Computed values

cubic KTaO₃, +1.5% uniaxial strain along [110]
functional: MACE-MPA-0+D3(BJ) (machine-learned potential)
V/N: 13.0 Å^3/atom
lab value: unstrained KTaO3 (Pm-3m): volume 12.69 Å³/atom (298 K, diffraction)

Lu₂LaAlO₆ [I4/m, no. 87]
functional: MACE-MPA-0 (machine-learned potential)
remark: without LO-TO splitting
highest-frequency Γ mode without LO–TO splitting: 829 cm-1

α-cristobalite SiO₂ [P4₁2₁2, no. 92]
functional: GGA-PBEsol
remark: without LO-TO splitting
highest-frequency Γ mode without LO–TO splitting: 1180 cm-1
lab value: highest zone-centre phonon 1196 cm⁻¹ (powder, infrared spectroscopy)

Zr₂PtNiSn₂ [R3m, no. 160], -3% uniaxial strain along [1-100]
functional: GW (G0W0 from PBE)
calculated E_gap: 0.77 eV

anatase-type ZrO2 [I41/amd], +3% uniaxial strain along [001], other dimensions held
functional: LDA
E_strain: 8.910 meV atom⁻¹
applied uniaxial stress (σ > 0 for tension): 6.756 GPa

ScInAl2N4 [I-4], +2.4% uniaxial strain along [001], other dimensions held
functional: HSE
calculated E_gap: 3.61 eV

bcc W
functional: GGA-PBEsol
V/N: 15.7 Å^3/atom
lab value: volume 15.85 Å³/atom (298 K, diffraction)

beta-Si₃N₄ [P6₃/m, no. 176], started as P63
functional: vdW-DF
calculated E_gap: 4.26 eV
lab value: Si3N4 (c (cubic), Fd-3m): band gap 4.8 eV

stannite Cu₂CoSiS₄, at 2.5 GPa
functional: GGA-PBEsol
DOS near E_F (about ±0.4 eV): 0.412 states/eV per atom
largest on-site spin moment: 1.872 μ_B

zinc-blende InSb [F-43m], at 2 GPa
functional: r²SCAN
remark: without LO-TO splitting
highest-frequency Γ mode without LO–TO splitting: 185 cm-1
lab value: InSb (zincblende, F-43m) at ambient pressure: highest zone-centre phonon 179.6 cm⁻¹ (300 K, polarized micro-Raman)

Cu₂CoAg [Pmmm, no. 47]
functional: LAK
remark: doubtful
Fermi velocity averaged over the Fermi surface: 5.404 10⁵ m/s

Mg₁₄SiBi [Amm2, no. 38], +0.75% biaxial strain in the (001) plane
functional: GGA-PBE
DOS near E_F (about ±0.4 eV): 0.428 states/eV per atom
E_strain: 0.517 meV atom⁻¹
mean biaxial stress (tension positive): 0.546 GPa

SbRuO₃ [R3c, no. 161]
functional: GGA-PBEsol
V/N: 11.3 Å^3/atom

TiZr₅N₆ [C2/m, no. 12]
functional: PET-MAD-S 1.6 (machine-learned potential)
Voigt–Reuss–Hill shear modulus: 133.4 GPa
Young's modulus (Voigt–Reuss–Hill average): 331.1 GPa
Voigt-Reuss-Hill Poisson ratio ν_VRH: 0.241
longitudinal wave speed c_L in a polycrystal: 7.523 km s⁻¹
polycrystalline shear wave velocity: 4.394 km s⁻¹
Debye temperature from elastic constants: 637.7 K

ZrTi₅N₆ [C2/m, no. 12], +1.5% uniaxial strain along [100]
functional: GGA-PBEsol
V/N: 9.8 Å^3/atom

GaBNAs [P-6m2, no. 187], on the lattice of GaBNP
functional: r²SCAN+D3(BJ)
calculated E_gap: 0.80 eV